[DFT (PBE)] AgGeYb (P-62m, No. 189): lattice constant a = 7.172 Å, lattice constant c = 4.273 Å [experimental value: a = 7.05, c = 4.14 Å (hexagonal ZrNiAl-type, 300 K, diffraction)]
[RPBE] K2O2 (Cmce, No. 64): volume = 21.3 Å³ per atom [experimental value: volume 19.10 Å³/atom (diffraction)]
[vdW-DF2] B4Nd (P4/mbm, No. 127): energy of formation = -0.50 eV per atom [experimental value: formation enthalpy -266 kJ/mol (give or take 0.016, at 298 K)]
[vdW-DF2] Ba3Er2P4S16 (Pbcn, No. 60): lattice constant a = 19.694 Å, lattice constant b = 10.536 Å, lattice constant c = 12.947 Å [experimental value: a = 19.078, b = 10.241, c = 12.568 Å (293 K, diffraction, on the paper's own axes)]
[HISS] rock-salt SrTe (Fm-3m), on the r2SCAN+rVV10 structure: calculated least direct gap = 3.57 eV [experimental value: smallest direct gap 3.6 eV (optical spectroscopy)]
[r2SCAN meta-GGA] K3Nb2AsSe11 (Cc): lattice constant a = 15.082 Å, lattice constant b = 13.165 Å, lattice constant c = 10.046 Å, cell angle β = 100.16 degrees
[revPBE+D3] phenacite (Be2O4Si): elastic constant C33 = 384 GPa, elastic constant C44 = 85.1 GPa, elastic constant C66 = 88.7 GPa [experimental value: C33 391 GPa, C44 91.4 GPa]
[r2SCAN+rVV10] monoclinic O3W (P21/c, No. 14): lattice constant a = 7.382 Å, lattice constant b = 7.351 Å, lattice constant c = 10.428 Å, cell angle β = 133.49 degrees [experimental value: a = 7.297, b = 7.528, c = 7.68 Å (monoclinic, powder, P21/n setting, XRD Rietveld refinement, on the paper's own axes)]
[LAK] KNbO3 (Pm-3m, No. 221): isotropic shear modulus = 122 GPa, isotropic Young's modulus = 302 GPa, isotropic Poisson's ratio = 0.236, elastic constant C11 = 408 GPa, elastic constant C12 = 81.7 GPa, elastic constant C13 = 81.7 GPa [experimental value: C11 255 GPa (cubic, high-temperature cubic phase), C12 80 GPa (cubic perovskite)]
[DFT (PBE)] rock-salt KBr (Fm-3m): electronic permittivity = 2.50 [experimental value: electronic permittivity 2.44]
[r2SCAN+D4] rutile-type F2Mn (remark: in its own antiferromagnetic order): net moment = 0.00 μB per atom
[r2SCAN+D4] Zn3As2 (P42/nmc): calculated band gap = 0.23 eV [experimental value: Zn3As2 (α): band gap 0.93 eV (298 K)]
[MS2] B11Ba4FO20 (Cmc21, No. 36): energy of formation = -2.76 eV per atom
[revPBE+D3] wurtzite CdS: lattice constant a = 4.131 Å, lattice constant c = 6.729 Å [experimental value: a = 4.15 Å (hP4)]
[evGW0] CdP2Sn chalcopyrite, r2SCAN+rVV10 optimized structure: calculated band gap = 1.23 eV [experimental value: band gap 1.17 eV (chalcopyrite)]
[OFR2] full-Heusler GeRu2Ti: energy of formation = -0.71 eV per atom
[AM05] I2Mo (Cmce, No. 64) (remark: it relaxed far from the starting structure): volume = 40.4 Å³ per atom [experimental value: volume 34.64 Å³/atom (diffraction)]
[HSE06+D3] Mn2O3 (Pbca, No. 61): calculated band gap = 2.25 eV [experimental value: Mn2O3 (ζ, perovskite, P-1): band gap 0.45 eV (direct)]
[DFT (PBE)] orthorhombic FeNdO3: volume = 12.1 Å³ per atom [experimental value: volume 11.82 Å³/atom (293 K, diffraction)]
[optB88-vdW] delafossite CrCuO2: volume = 10.9 Å³ per atom [experimental value: volume 10.91 Å³/atom (diffraction)]
[SCAN] AgBr6Cs2Tl (Fm-3m, No. 225): volume = 34.3 Å³ per atom
[HSE06 hybrid DFT] ordered Ba0.5Sr0.5TiO3 (Fm-3m, No. 225), structure from r2SCAN relaxation: calculated least direct gap = 3.27 eV [experimental value: Ba0.5Sr0.5TiO3 (alloy, Pm-3m): smallest direct gap 3.96 eV (film, optical transmittance)]
[BEEF-vdW] B2CLuNi2 (I4/mmm, No. 139): net moment = 0.00 μB per atom
[HSEsol] tetragonal SiU3: spin moment of U = 1.20 μB